According to HSE06@PBE, BaPbHf2O6 (barium lead hafnium oxide) [Pmm2] has a calculated smallest valence-to-conduction band gap at the same k-point of 4.988 eV. According to PBE+D3(BJ), AlB3N3As [P3m1] (pressure: 4 GPa) has an average volume per atom of 10.2 A^3/atom. At the DFT-PBEsol level, Pt3PdGeSi3 [Pm] shows a formation energy per atom of -0.66 eV per atom. According to PW91, NiAs-type PtSb [P63/mmc] has a density of states within about 0.2 eV of the Fermi energy of 0.458 states/eV per atom and a mean magnitude of the group velocity on the Fermi surface of 7.587 10⁵ m/s. At the DFT (LDA) level, L10 FeNi (-2% [110] uniaxial strain) shows a magnetic moment per atom of 1.46 μB per atom. Measurements on unstrained Fe0.5Ni0.5 (alloy, Fm-3m) find a saturation moment per atom of 1.69 μB (experimental value quoted from Swartzendruber et al.). At the PET-MAD-S 1.6 (machine-learned potential) level, rock-salt germanium selenide shows an average volume per atom of 22.4 A^3/atom. In the lab, GeSe (Pnma) shows a volume of 22.57 Å³/atom (diffraction). According to DFT (LDA), InGaSe2 (indium gallium selenide) [P4/ncc] (remark: doubtful: it includes the strain energy of another functional's geometry) has a formation energy per atom of -0.47 eV per atom. At the DFT-PBE level, SnHfO4 (tin hafnium oxide) [P-421m] shows a density of 7.879 g/cm³, an average distance from each atom to its closest neighbor of 2.090 angstrom, an a-axis lattice constant of 4.845 angstrom, a c lattice constant of 6.485 angstrom and an average distance from the Hf site to its 6 nearest neighbors of 2.095 angstrom.